DFT results

[r2SCAN+rVV10] Hg2CdSeS2 (Imm2): formation enthalpy = -0.38 eV atom⁻¹
[r²SCAN] BaCuScTe3 (#63): shear modulus = 24 GPa, modulus of elasticity in tension = 59 GPa
[Boltzmann equation in r2SCAN] wurtzite LiBr (#186): mean ratio of phonon line width to phonon frequency at 300 K (DFT-BTE, r2SCAN) = 3.54 %
[r2SCAN, for the best-conducting or the mean polarisation] Zr5Bi (R32) (remark: above a zero of ε1 at 0.31 eV that is too damped to count): lowest plasmon energy (best-conducting or mean polarization) = 16.49 eV
[strained cells' stresses (r2SCAN+rVV10)] CdAlSbTe (R3m): longitudinal modulus used as AMSET input = 79 GPa
[r²SCAN] NbMo3 (Fm-3m): bulk modulus B = 249 GPa
[r²SCAN] KPtIn6 (#123), (101) surface plane: surface formation energy = 0.57 J/m2
[Meep, on r2SCAN with the gap of HSE06] Cs2Mo3O10 (#15): metalens zone efficiency at 532 nm = 21.7 %
[HSE06] Sc11Nb3O24 (#1): computed smallest direct gap = 4.96 eV, computed band gap with SOC = 4.91 eV, density = 4.47 g/cm3, decomposition energy (negative if stable) = 14 meV/atom
[a fit to the RPA's screening (on r2SCAN's bands)] Al2MoO6 (#136): screening wave vector = 1.42 Å⁻¹
[r2SCAN0] BiAl(BO3)2 (#148): formation enthalpy = -2.49 eV atom⁻¹
[r²SCAN] Ti4CuN2 (#63): shear modulus = 122 GPa, modulus of elasticity in tension = 305 GPa
[r²SCAN] Co3Sn4 (#12): ratio of the second-largest to the largest principal plasma energy = 0.68, total solar absorptance of a smooth, flat surface = 45 %, visible light transmittance of a film 200 nm thick = 0.00 %, plasmonic FOM (−Re ε/Im ε) at 555 nm = 0.00, optical reflectance for 555 nm light = 49 %, reflectivity difference ΔR between polarisations at λ = 555 nm = 6 points
[r²SCAN] NbAl2 (#62), (210) surface plane: workfunction = 4.50 eV
[r²SCAN] PbCu2O2 (#15): computed VBM–CBM gap = 0.85 eV [measured: band gap 1.7 eV (powder, optical measurement)]
[G₀W₀@r2SCAN] ThSi2-type BaGe2: hot-electron lifetime at 2 eV (G0W0) = 7.2 fs, G₀W₀ IMFP for 2 eV electrons = 4.3 nm, G₀W₀ IMFP for 5 eV electrons = 1.4 nm, quasihole lifetime at 2 eV from one-shot GW = 3.1 fs, inelastic mean free path (IMFP) of 2 eV holes from G₀W₀ = 1.4 nm
[r²SCAN] CsTbBeSe3 (#63): volume = 29.5 Å3/atom
[r2SCAN, harmonic] SrGaTaO5 (#15): softest optical mode frequency at the Γ point (r2SCAN, negative for an unstable mode) = 65 1/cm, r2SCAN maximum zone-center phonon frequency without the nonanalytic correction = 913 1/cm, lowest r2SCAN phonon frequency at zone-boundary points q = G/2 (negative if imaginary) = 36 1/cm, wavenumber of the largest imaginary mode at the r²SCAN level (written as negative, 0 if absent) = 0 1/cm, upper limit of the r2SCAN phonon spectrum = 913 1/cm, mean phonon wavenumber at the r²SCAN level = 350 1/cm
[r²SCAN] YZr2Ru3 (#164): shear modulus = 77 GPa, modulus of elasticity in tension = 199 GPa
[r²SCAN] Na2ZnSiO4 (#7) (remark: without LO-TO splitting): maximum zone-center phonon frequency (no LO-TO splitting) = 959 1/cm
[r²SCAN] Nb3Mo13 (#166): formation enthalpy = -0.06 eV atom⁻¹
[r2SCAN+rVV10] Ti2FeSi2 (#12): magnetization M = 0.00 μB/atom
[r2SCAN+rVV10] alpha-GaPO4 (#152): volume = 12.5 Å3/atom [measured: volume 12.60 Å³/atom (173 K, diffraction)]
[HSE06 with spin-orbit coupling where it matters, at 300 K] K2Zn3Se4 (#72): electron density-of-states effective mass (HSE06) = 0.22 m₀
[r2SCAN, with independent particles] La3Bi7 (#65): imaginary refractive index k of the film at 193 nm = 2.16, index of refraction of the film at 193 nm = 0.90, thickness needed to block 193 nm light to OD 3 = 53 nm
[isotropic Eliashberg theory in r2SCAN] YPt7Ge2 (#139): isotropic Eliashberg T_c (r2SCAN) = 0.0 K
[DD-RSH-CAM with spin-orbit coupling] Sr2SbCl (#141): computed DD-RSH-CAM minimum direct gap minus fundamental gap = 0.00 eV
[Boltzmann equation in r2SCAN] Ga4As2O9 (Pbam): relative coherence contribution to the lattice thermal conductivity at 300 K (BTE, r2SCAN) = 10.14 %, ratio of maximum to minimum directional lattice thermal conductivity at 300 K from the Boltzmann transport equation with the r2SCAN functional = 1.43, lowest directional κ_L at 300 K (r2SCAN) = 4.28 W/(m K), mean ratio of phonon line width to phonon frequency at 300 K (DFT-BTE, r2SCAN) = 3.92 %, average lattice thermal conductivity at 300 K from the Boltzmann transport equation with r2SCAN = 5.05 W/(m K)
[r2SCAN+D4] La2Ga2Se (#166), (10-17) surface plane: workfunction = 2.96 eV
[r2SCAN+rVV10] Sr5As2P6 (#12): formation enthalpy = -1.00 eV atom⁻¹
[r2SCAN, with independent particles] ScRhSi2 (Pnma): imaginary refractive index k of the film at 365 nm = 2.78, index of refraction of the film at 365 nm = 2.90
[DD-RSH-CAM with spin-orbit coupling] ordered InAs0.25P0.75 (#38): computed DD-RSH-CAM minimum direct gap minus fundamental gap = 0.00 eV